Computed values

Calculations on rhombohedral Cd4Zn3S6Se (#160) ((0001) plane strained biaxially by +0.5%) with HSE06 hybrid DFT (remark: without LO-TO splitting) yield a highest optical phonon frequency at Γ of 330 cm^-1.

With r2SCAN meta-GGA, we obtain for trigonal ordered Rb0.5K1.5NaAs (#156) (uniaxially strained by -2% along [11-20]) (remark: without LO-TO splitting) a highest optical phonon frequency at Γ of 172 cm^-1.

Calculations on tetragonal hafnium diantimonide (HfSb2) (#129) (+6.75% shear deformation between [110] and [001]) with PET-OMAD-S (machine-learned potential) (remark: without LO-TO splitting) yield a highest optical phonon frequency at Γ of 204 cm^-1.

With DFT-LDA, we obtain for trigonal LaPtSbO6 (#149) (remark: without LO-TO splitting) a highest optical phonon frequency at Γ of 679 cm^-1.

Calculations on CdI2-type SiS2 (P-3m1) with r2SCAN+D3(BJ) (remark: without LO-TO splitting) yield a highest optical phonon frequency at Γ of 579 cm^-1. When SiS2 (bulk chain structure of edge-sharing tetrahedra, Ibam) is measured, the highest zone-centre phonon is 630 cm⁻¹ (Raman).

Calculations on MgHgTe2 (P3m1) with PET-MAD-S 1.6 (machine-learned potential) (remark: without LO-TO splitting) yield a highest optical phonon frequency at Γ of 248 cm^-1.

With HSE06+D3(BJ), we obtain for monoclinic diindium pentatelluride (In2Te5) (#12) (uniaxially strained by +0.75% along [010]) (remark: without LO-TO splitting) a highest optical phonon frequency at Γ of 211 cm^-1.

Calculations on monoclinic In3AlN3As (#6) with r2SCAN meta-GGA (remark: without LO-TO splitting) yield a highest optical phonon frequency at Γ of 647 cm^-1.

Calculations on tetragonal ordered LiCl0.5Br0.5 (#115) (under 2 GPa) with DFT (PBEsol) (remark: without LO-TO splitting) yield a highest optical phonon frequency at Γ of 411 cm^-1.

With PET-MAD-S 1.6 (machine-learned potential), we obtain for tetragonal Nb-Co-Ir compound Nb4Co3Ir (#139) (remark: without LO-TO splitting) a highest optical phonon frequency at Γ of 280 cm^-1.

Calculations on β-lead(IV) oxide (#136) ((100) plane strained biaxially by +2.4%, remaining dimensions unchanged) with DFT-LDA (remark: without LO-TO splitting) yield a highest optical phonon frequency at Γ of 585 cm^-1. When unstrained PbO2 (P42/mnm) is measured, the highest zone-centre phonon is 653 cm⁻¹ (Raman).

Calculations on monoclinic Al3PAsSb (#8) (+2.25% shear deformation between [010] and [001]) with PET-OMat-S+D3(BJ) (machine-learned potential) (remark: without LO-TO splitting) yield a highest optical phonon frequency at Γ of 423 cm^-1.

Calculations on tetragonal Mo-Pt compound MoPt4 (#87) ((001) plane strained biaxially by -1%) with MEAM (force field) (remark: without LO-TO splitting) yield a highest optical phonon frequency at Γ of 197 cm^-1.

With PET-MAD-S 1.6 (machine-learned potential), we obtain for trigonal Al3As2Sb (#156) (remark: without LO-TO splitting) a highest optical phonon frequency at Γ of 377 cm^-1.

With DFT (PBEsol), we obtain for tetragonal CuIn2AsTe2 (#119) (remark: without LO-TO splitting) a highest optical phonon frequency at Γ of 207 cm^-1.

With HSE12s, we obtain for dhcp palladium (uniaxially strained by +1.6% along [11-20]) (remark: without LO-TO splitting) a highest optical phonon frequency at Γ of 223 cm^-1.

With PET-MAD-S 1.6 (machine-learned potential), we obtain for tetragonal lithium tetraiodoaluminate (LiAlI4) (#82) ((100) plane strained biaxially by -1%) (remark: without LO-TO splitting) a highest optical phonon frequency at Γ of 335 cm^-1.

With r2SCAN meta-GGA, we obtain for orthorhombic ruthenium diboride ((100) plane strained biaxially by -0.5%) (remark: without LO-TO splitting) a highest optical phonon frequency at Γ of 836 cm^-1.

With DFT (PBEsol), we obtain for rhombohedral In3Ga2B2Bi7 (#160) (remark: without LO-TO splitting) a highest optical phonon frequency at Γ of 451 cm^-1.

Calculations on tetragonal strontium hafnium selenide Sr2HfSe4 (#139) with DFT (PBEsol) (remark: without LO-TO splitting) yield a highest optical phonon frequency at Γ of 261 cm^-1.

Calculations on hexagonal ordered W0.75Mo0.25Se2 (#187) ((0001) plane strained biaxially by -2.4%) with r2SCAN+rVV10 (remark: without LO-TO splitting) yield a highest optical phonon frequency at Γ of 361 cm^-1.

Calculations on rhombohedral ordered Na0.5Li0.5SnCl3 (#146) with r2SCAN meta-GGA (remark: without LO-TO splitting) yield a highest optical phonon frequency at Γ of 274 cm^-1.

With r2SCAN meta-GGA, we obtain for tetragonal cesium silver calcium telluride CsAgCaTe2 (#119) (remark: without LO-TO splitting) a highest optical phonon frequency at Γ of 216 cm^-1.

Calculations on half-Heusler NbIrSn with optB88-vdW (remark: without LO-TO splitting) yield a highest optical phonon frequency at Γ of 192 cm^-1.

Calculations on rhombohedral Hf-Mo compound Hf4Mo (#166) with DFT (PBEsol) (remark: without LO-TO splitting) yield a highest optical phonon frequency at Γ of 192 cm^-1.

With r2SCAN meta-GGA, we obtain for tetragonal Ca4P2O (#139) (remark: without LO-TO splitting) a highest optical phonon frequency at Γ of 470 cm^-1.

Calculations on rhombohedral magnesium cadmium zinc oxide MgCdZn5O7 (#160) with MACE-MPA-0 (machine-learned potential) (remark: without LO-TO splitting) yield a highest optical phonon frequency at Γ of 578 cm^-1.

Calculations on tetragonal ordered Na0.5Li0.5InTe2 (#82) with HSE06 hybrid DFT (remark: without LO-TO splitting) yield a highest optical phonon frequency at Γ of 261 cm^-1.

Calculations on cubic Li-Ag-Pt-Sn compound LiAgPtSn (#216) with DFT-LDA (remark: without LO-TO splitting) yield a highest optical phonon frequency at Γ of 336 cm^-1.

Calculations on monoclinic oxygen (O) (#12) with HSE06+D3(BJ) (remark: without LO-TO splitting) yield a highest optical phonon frequency at Γ of 1688 cm^-1.

Calculations on orthorhombic strontium zinc oxide (SrZnO2) (#62) (under 8 GPa) with DFT (PBEsol) (remark: without LO-TO splitting) yield a highest optical phonon frequency at Γ of 605 cm^-1.

Calculations on Ti2WAl3 (Cmmm) with HSE06 hybrid DFT (remark: without LO-TO splitting) yield a highest optical phonon frequency at Γ of 344 cm^-1.